MACE-MPA-0 (machine-learned potential) gives cubic BTO a longitudinal wave speed c_L in a polycrystal of 7.268 km s⁻¹, a polycrystalline shear wave velocity of 4.212 km s⁻¹ and a Debye temperature from elastic constants of 590.3 K. Experimentally, BaTiO3 (P4mm) has a longitudinal speed of sound of 5.3 km/s (piezoelectric transducer material) and a transverse speed of sound of 3160 m/s, or 3.16 km/s (298 K, poled ceramic, constant D).
DFT (PBEsol) gives Pd3Co3Si2Ge in Pm (+4.5% shear strain between [001] and [010]) a density of states N(E) averaged over approximately E_F ± 0.2 eV of 0.799 states/eV per atom, a degree of spin polarisation around E_F of -44.84 %, a largest on-site spin moment of 1.059 μ_B, a strain energy per atom of 6.472 meV/atom and a σ_shear of 3.579 GPa.
DFT (PBEsol) gives Ni2CoRu in F-43m (in the unit cell of MnCoNi2) a mean NN distance of 2.422 Å and a mean bond length between the Ru site and its 8 nearest neighbours of 2.422 Å.
DFT (PBEsol) gives Ga6NAs5 in P3m1 a volume per atom of 20.8 Å³/atom.
DFT (PBE) predicts that VNa3Sb2Cl2 in Fmm2 (remark: doubtful) has a density of states N(E) averaged over approximately E_F ± 0.2 eV of 0.187 states/eV per atom and a degree of spin polarisation around E_F of 54.53 %.
PBE+D3(BJ) predicts that BiTeF in P63mc has a calculated bandgap of 0.99 eV.
DFT (LDA) gives rutile GeO2 in P42/mnm a calculated bandgap of 1.37 eV. Measurements on it find a band gap of 4.6 eV (rutile, single crystal, spectroscopic ellipsometry).
DFT (PBEsol) gives Al4P2AsSb in Pmm2 (+1% [010] uniaxial strain) a cell parameter a of 4.024 Å, a lattice parameter b of 8.141 Å, a c-axis lattice parameter of 5.653 Å, a density ρ of 3.287 g/cm3, a mean NN distance of 2.437 Å and a smallest first-neighbour distance of aluminum of 2.406 Å.
DFT (PBEsol) predicts that B2 CdSr has a volume per atom of 31.5 Å³/atom. Measurements on it find a volume of 32.07 Å³/atom (diffraction).
SevenNet-0 (machine-learned potential) gives SnCe2SiO8 in I-4m2 (biaxially strained by -2% in the (110) plane) a strain energy per atom of 6.332 meV/atom and a half-trace of the in-plane stress tensor (compression negative) of -3.563 GPa.
DFT (LDA) gives Mo4WAs4P in Cm a density of states N(E) averaged over approximately E_F ± 0.2 eV of 0.451 states/eV per atom.
DFT (r2SCAN) gives AlInSc4N6 in C2/m (-1% [001] uniaxial strain) a static dielectric constant κ of 42.4.
CHGNet 0.3.0 (machine-learned potential) gives AuCa2As in Fm-3m (biaxially strained by +1.5% in the (110) plane) a strain energy per atom of 1.423 meV/atom and a half-trace of the in-plane stress tensor (compression negative) of 0.597 GPa.
DFT (PBE) predicts that Al2Ga2La in I4/mmm has a density ρ of 5.355 g/cm3, a mean NN distance of 2.736 Å, a cell parameter a of 4.267 Å, a c-axis lattice parameter of 11.32 Å and a mean bond length between the La site and its 16 nearest neighbours of 3.411 Å. In experiments on it, a = 4.276, c = 11.16 Å (BaAl4 type, approximate composition, end of homogeneity range).
DFT (PBE) predicts that scandia in R-3c has a calculated smallest direct gap of 4.255 eV. As measured, Sc2O3 (cubic, Ia-3) has a band gap of 6.0 eV.
DFT (r2SCAN) gives TiSnPb2O6 in R3m an electron effective mass m* of 1.00 m0.
DFT (PBEsol) predicts that AlHf2C3 in P-3m1 has a density of states N(E) averaged over approximately E_F ± 0.2 eV of 0.446 states/eV per atom.
PET-OMat-S (machine-learned potential) gives Sn2AuPt in P-3m1 an elastic stiffness c44 of 25.42 GPa, a ν_H of 0.391, a longitudinal wave speed c_L in a polycrystal of 3.177 km s⁻¹, a polycrystalline shear wave velocity of 1.344 km s⁻¹ and a Debye temperature from elastic constants of 161.0 K.
DFT (PBE) gives Mn12Nd2As7 in P-3 a cell parameter a of 9.970 Å and a c-axis lattice parameter of 3.731 Å.
DFT (PBE) gives AlGa3In2Sb6 in P3m1 an enthalpy of formation of -0.14 eV/atom.
DFT (LDA) gives Cu2Ni2N in P4/mmm (remark: doubtful) a density of states N(E) averaged over approximately E_F ± 0.2 eV of 0.730 states/eV per atom and a degree of spin polarisation around E_F of -11.34 %.
DFT (PBEsol) gives FeSeS in Pmn21 (biaxially strained by -2.4% in the (100) plane) a longest S bond length in the first coordination shell of 2.374 Å and an ε_⊥ (normal to the (100) plane) of 1.421 %.
DFT (r2SCAN) gives In3Sb in Pmm2 (biaxially strained by -1.2% in the (100) plane) (remark: doubtful) a density of states N(E) averaged over approximately E_F ± 0.2 eV of 0.391 states/eV per atom, an average Fermi velocity of 7.857 10⁵ m/s and a strain energy per atom of 1.890 meV/atom.
DFT (PBE) predicts that Nb3YC3 in P-6m2 has a volume per atom of 16.3 Å³/atom.
DFT (PBE) gives Ti2ZrHfO8 in I-4m2 an enthalpy of formation of -3.21 eV/atom.
r2SCAN+D3(BJ) gives Sn2ZrHfS8 in Pm an electron effective mass m* of 0.77 m0.
PET-OMAD-S (machine-learned potential) predicts that CdPbTe2 in R-3m has an enthalpy of formation of -0.32 eV/atom.
DFT (PBE) predicts that LaBiAl2O6 in P-3m1 has a volume per atom of 13.5 Å³/atom.
DFT (PBE) gives Li2HOCl in Pnma an electron effective mass m* of 0.58 m0.
DFT (PBEsol) gives WMo2Si6 in C222 (+0.75% biaxial strain in the (010) plane) a strain energy per atom of 2.328 meV/atom and a half-trace of the in-plane stress tensor (compression negative) of 3.832 GPa.
DFT (PBEsol) gives YbNaS2 in R-3m (-2% [0001] uniaxial strain) (remark: 4f levels left out) a calculated smallest direct gap of 3.154 eV.
DFT (r2SCAN) predicts that Zn2Cd2S3Te in Pmmm (in the unit cell of Cd2Sn2S3Te) has a mean NN distance of 2.773 Å and a mean bond length between the Zn site and its 6 nearest neighbours of 2.898 Å.